Computed values

Q: What does BEEF-vdW give for phosphorus at the nitrogen position (next to 3 Mg, 1 Ti and 2 Zr) in magnesium zirconium titanium nitride Mg₂ZrTiN₄ (space group P2/m, #10) (site fraction 1/16)?
A: The substitution energy is 3.07 eV.

Q: What does PET-OMat-S (machine-learned potential) give for a neutral hydrogen vacancy in Ba₂SeH₂ (space group P3̄m1, #164) (relative to the pure elements, supercell of 30 atoms)?
A: The formation energy is 0.79 eV.

Q: What does r2SCAN+D3(BJ) give for a neutral gallium vacancy (site 2 of 3) in Ga₃BN₂As₂ (space group Cm, #8) (32 atoms per supercell)?
A: The density of states within about 0.4 eV of the Fermi level is 0.183 states/eV per atom.

Task: estimate the HSE06 hybrid DFT result for a thin (001)-oriented layer of Mg-Pd-Sn compound Mg₂Pd₄Sn₃ (thickness ≈ 9 Å, indexed as {0001} in the underlying hexagonal cell).
Answer: theoretical band gap 0.00 eV

Q: What does HSEsol give for a sheet of NbSn3S8 (space group P2/m) (1 layer) (remark: doubtful: the cells may differ in a second way, such as a distortion that only some of them made, so their differences needn't come from the stated change)?
A: The density of states within about 0.2 eV of the Fermi level is 0.129 states/eV per atom.

Task: estimate the DFT-LDA result for nitrogen at the oxygen position (site 2 of 3) in BaO₆Cl₂ (space group Fdd2, #43) (site fraction 1/24) (remark: doubtful: it includes the strain energy of another functional's geometry).
Answer: substitution energy 4.25 eV

Q: What does vdW-DF-cx give for a neutral aluminum interstitial in yttrium gallium aluminum nitride YGa₆AlN₈ (space group P4̄2m, #111) (relative to the pure elements, supercell of 32 atoms) (remark: doubtful: it includes the strain energy of another functional's geometry)?
A: The formation energy is 4.32 eV.

Task: estimate the HISS result for VMoRu6 (space group Amm2).
Answer: theoretical band gap 0.00 eV

Experiment gives LaCuO3 (P4/mmm) a volume of 11.59 Å³/atom (diffraction).
Q: What does r2SCAN meta-GGA give for the lanthanum copper oxide LaCuO₃ (space group Pbcm, #57)?
A: The volume is 13.9 Å³ per atom.

Q: What does SOGGA give for Sn₆Pb₂Se₇S (space group Cm, #8) (remark: doubtful: it includes the strain energy of another functional's geometry)?
A: The energy of mixing from PbSn3S4 and PbSn3Se4 in the Pm structure is 3.444 meV/atom.

Task: estimate the HSE06 hybrid DFT result for Bi₂SSe₂(001) surface (space group Pnma, #62) (slab thickness = 11.2 Å).
Answer: theoretical band gap 1.83 eV

Q: What does PET-OMat-S (machine-learned potential) give for a (001) slab of Co-Ni compound CoNi₂ (space group I4₁/amd, #141) (slab thickness = 10.3 Å)?
A: The surface energy is 2.62 J/m².

Task: estimate the r2SCAN meta-GGA result for a (110) film of MgTaPt2 (about 12 Å thick, with Zn for the outermost Mg).
Answer: work function 4.75 eV

Task: estimate the PET-OMat-S (machine-learned potential) result for cadmium at the zinc position in Cu-Zn-Al compound Cu₄ZnAl (space group C2/m, #12) (site fraction 1/6).
Answer: substitution energy 0.70 eV

Q: What does r2SCAN meta-GGA give for chlorine at the phosphorus position in magnesium platinum phosphide MgPt₅P (space group P4/mmm, #123) (site fraction 1/4)?
A: The density of states within about 0.4 eV of the Fermi level is 0.417 states/eV per atom.

Q: What does r2SCAN meta-GGA give for lithium superoxide(001) surface (space group Pa3̄, #205) (slab thickness = 9.6 Å)?
A: The mean distance to the nearest neighbour is 1.555 Å and the distance between the film's outermost nuclei is 6.869 Å.